First-principles data

[PBEsol] vacancy-ordered double perovskite Cs2PtCl6 [Fm-3m], P = 3 GPa: volume = 25.1 Å^3/atom; vs lab value: Cs2PtCl6 (Fm-3m) at ambient pressure: volume 29.35 Å³/atom (diffraction)
[PBEsol] NbTiPd2Cu2Al2 [P-4m2]: volume = 14.3 Å^3/atom
[HSE06] InGa4As2P3 [R3m]: volume = 22.4 Å^3/atom
[PBEsol] orthorhombic SrZnO2 [Pnma]: volume = 13.5 Å^3/atom; vs lab value: volume 13.90 Å³/atom (diffraction)
[BEEF-vdW] Ti2YS [R3m]: volume = 20.4 Å^3/atom
[LDA] B4PAs2Sb [Pmm2]: volume = 13.8 Å^3/atom
[PET-OMat-S (machine-learned potential)] orthorhombic ordered YSc0.5In0.5N2 [Cmmm], -1.2% biaxial strain parallel to (001): volume = 13.4 Å^3/atom
[r2SCAN] Ag2ZnPbTe4 [I-42m]: volume = 33.0 Å^3/atom
[r2SCAN] trigonal RbNaHgF6 [P312]: volume = 19.4 Å^3/atom
[r²SCAN+rVV10] orthorhombic Mn3B4 [Immm]: volume = 8.1 Å^3/atom; vs lab value: volume 8.24 Å³/atom (diffraction)
[r2SCAN] rhombohedral Zn2HfSiO6 [R3]: volume = 10.0 Å^3/atom
[PET-OMat-S (machine-learned potential)] CoCd3O4 [Pmmm]: volume = 12.8 Å^3/atom
[PET-OMAD-S (machine-learned potential)] monoclinic Cd2PbHgSTe3 [Pm]: volume = 34.5 Å^3/atom
[HSE06+D3(BJ)] monoclinic AsSeCl [P21/m]: volume = 23.6 Å^3/atom
[r²SCAN-L] trigonal TlCaRhI6 [P312]: volume = 41.1 Å^3/atom
[PET-OMAD-S (machine-learned potential)] tetragonal Si7C [I-42m]: volume = 17.0 Å^3/atom
[r2SCAN] trigonal AlB2P3 [P3m1]: volume = 14.4 Å^3/atom
[HSE12] hexagonal Cu3Si [P63/mmc]: volume = 12.0 Å^3/atom
[MACE-MPA-0 (machine-learned potential)] orthorhombic CsAuCdTe2 [Cmme]: volume = 38.9 Å^3/atom
[MACE-MPA-0 (machine-learned potential)] tetragonal Ti4CuZn [P4/mmm]: volume = 15.8 Å^3/atom
[PBEsol] Ta10MoW [P-1]: volume = 17.2 Å^3/atom
[PBEsol] tetragonal Nb2CuSn [P4/mmm]: volume = 16.7 Å^3/atom
[PBEsol] orthorhombic MgZnGeO4 [Imma]: volume = 10.2 Å^3/atom
[MACE-MPA-0 (machine-learned potential)] CaIrO3-type MgSiO3: volume = 8.4 Å^3/atom; vs lab value: MgSiO3 (Pbca): volume 10.39 Å³/atom (diffraction)